Calculated properties

A neutral vacant Nb site (site 1 of 3) in ordered Ta0.25Nb0.75N (Pmm2) (32-atom cell) was studied in HSE06 (remark: doubtful), where its total magnetic moment per cell equals 0.003 μ_B and its maximum local spin moment equals 0.002 μ_B.

the ordered Sc0.8In0.2N (010) surface (Immm) (4.6 Å film) was studied in PET-OMat-S+D3(BJ) (machine-learned potential), where its surface energy σ equals 1.47 J/m2.

An isolated sheet of 1T-HfS2 (2 layers) was studied in HSE06@PBE, where its calculated VBM–CBM gap equals 2.04 eV. In the lab, bulk HfS2 (P-3m1) shows a band gap of 1.96 eV.

A sheet of 2H-MoTe2 (P63/mmc) (2 layers) was studied in LDA, where its electron effective mass m* equals 0.55 m₀.

the m-ZrO2 (001) surface (10.6 Å film) was studied in PBE, where its calculated VBM–CBM gap equals 3.90 eV. Experiment gives bulk ZrO2 (P21/c) a band gap of 5.3 eV.

Within LDA, a neutral vacant O site (next to 3 Al and 1 Zn) in CdZnAl4O8 (F-43m) (28-atom cell, from the pure elements) (remark: doubtful: it includes the strain energy of another functional's geometry) is found to have an E_f of 6.47 eV.

Within LDA, ordered ZnS0.5Se0.5 (P6_3mc) is found to have a calculated VBM–CBM gap of 1.35 eV.

Within PBEsol, the CuCrS2 (11-20) surface (R3m) (6.9 Å film) is found to have a maximum local spin moment of 2.864 μ_B.

Within r²SCAN, a neutral vacant O site (site 1 of 4) in ordered Sn0.75Ge0.25O2 (P2/m) (24-atom cell, from the pure elements) (remark: doubtful: it includes the strain energy of another functional's geometry) is found to have an E_f of 4.71 eV.

Within LDA, the (10-10) surface of 6H-ZnS (P63mc) (4.4 Å film) is found to have an ionization potential (IP) of 4.89 eV. Experimentally, ZnS (phase not stated) has an ionisation energy of 7.5 eV.

Within PBE, Nb substituting for Ti (site 1 of 2) in TiSiC2 (P3m1) (1 in 8) is found to have an energy of substitution of 0.71 eV.

Within PBE+D3(BJ), NbMoS4 (P-6m2) is found to have a unit-cell edge length a of 3.224 Å and a lattice parameter c of 11.97 Å.